AlIrHfCa (F-43m) | PBEsol | formation energy per atom: -0.46 eV per atom
A15 IrMo<sub>3</sub> | HSE12 | lowest ω<sub>opt</sub>(Γ) (< 0 if imaginary): 72.62 cm-1
GaZr<sub>3</sub> (P6<sub>3</sub>/mmc) | TPSS | calculated energy gap: 0.00 eV
SnZr<sub>2</sub> (I4/mcm) | HISS | volume: 22.6 Å³/atom
In<sub>2</sub>Au (I4/mcm) | sX-LDA | calculated energy gap: 0.00 eV [measured: In2Au (Fm-3m): band gap 0 eV (a metal, no gap)]
In<sub>3</sub>AuSb<sub>2</sub>Te<sub>2</sub> (P-4m2), at the lattice parameters of AgIn<sub>3</sub>Sb<sub>2</sub>Te<sub>2</sub> | SevenNet-0 (machine-learned potential) | lowest ω<sub>opt</sub>(Γ) (< 0 if imaginary): 22.11 cm-1
Y6AsPSe4 (C2/m) | HSE06 | calculated energy gap: 0.00 eV
Cd<sub>2</sub>Sb<sub>2</sub>O<sub>7</sub> (cadmium pyroantimonate) (C2/m) | SevenNet-0 (machine-learned potential) | Voigt–Reuss–Hill shear modulus: 21.37 GPa | modulus of elasticity (Hill average): 58.55 GPa | Voigt-Reuss-Hill Poisson ratio ν<sub>VRH</sub>: 0.370 | polycrystalline P-wave velocity: 4.397 km s⁻¹ | isotropic aggregate V<sub>S</sub>: 1.998 km s⁻¹ | elastic-constant Debye temperature T<sub>D</sub>: 264.1 K
rhombohedral barium metatitanate (R3m) | LMBJ | calculated energy gap: 3.38 eV [measured: BaTiO3 (tetragonal, P4mm): band gap 3.2 eV (approximate)]
SnFeMnV (F-43m) | optPBE-vdW | bulk modulus B: 198 GPa
NiCa<sub>2</sub>P (Amm2) | PBEsol | electron-phonon resistivity at 300 K: 75.1 uOhm cm
Zr2N2Te (P63/mmc), +2% biaxial strain in the (0001) plane | r2SCAN (remark: without LO-TO splitting) | highest-frequency Γ mode without LO–TO splitting: 632 cm-1
LuCuO2 (P63/mmc), -1.5% biaxial strain in the (10-10) plane, other dimensions held | r²SCAN+D3(BJ)-ATM | calculated energy gap: 2.95 eV
Nb<sub>2</sub>W<sub>4</sub>C<sub>3</sub>Si<sub>3</sub> (P3m1) | HSE06 | density of electronic states g(E) within roughly 0.4 eV on either side of the Fermi level: 0.320 states/eV per atom
rhombohedral KNbO3 (R3m) | r²SCANh | calculated energy gap: 3.53 eV
CrCoO<sub>3</sub> (R-3) | r2SCAN (remark: doubtful: the run may have ended in a false, metastable or unconverged electronic or spin state; without LO-TO splitting) | highest-frequency Γ mode without LO–TO splitting: 626 cm-1